Computed values

When Cs₂MoCl₆ (No. 225) is calculated with PBEsol, the B0 is 12 GPa.
When Sn₂NS (No. 123) is calculated with PET-MAD-S 1.6 (machine-learned potential), the B0 is 73 GPa.
We ran PET-OMat-S (machine-learned potential) on Pb3S2Se (P-3m1) and found that its B0 is 47 GPa.
When fcc Co is calculated with revPBE, the B0 is 196 GPa. As measured, Co (Fm-3m) has a bulk modulus of 182 GPa (300 K).
We ran PBEsol on In₂GaAs₃ (No. 119) and found that its B0 is 59 GPa.
When Sn3N4 (I-43d) is calculated with PET-OMat-S+D3(BJ) (machine-learned potential), the B0 is 71 GPa. Measurements on Sn3N4 (Fd-3m) find a bulk modulus of 158 GPa (powder, high-pressure X-ray diffraction in argon).
When B₅AlP₄As₂ (No. 8) is calculated with MACE-MPA-0 (machine-learned potential), the B0 is 134 GPa.
When ZrNbC2 (P4/mmm) is calculated with PBEsol, the B0 is 278 GPa.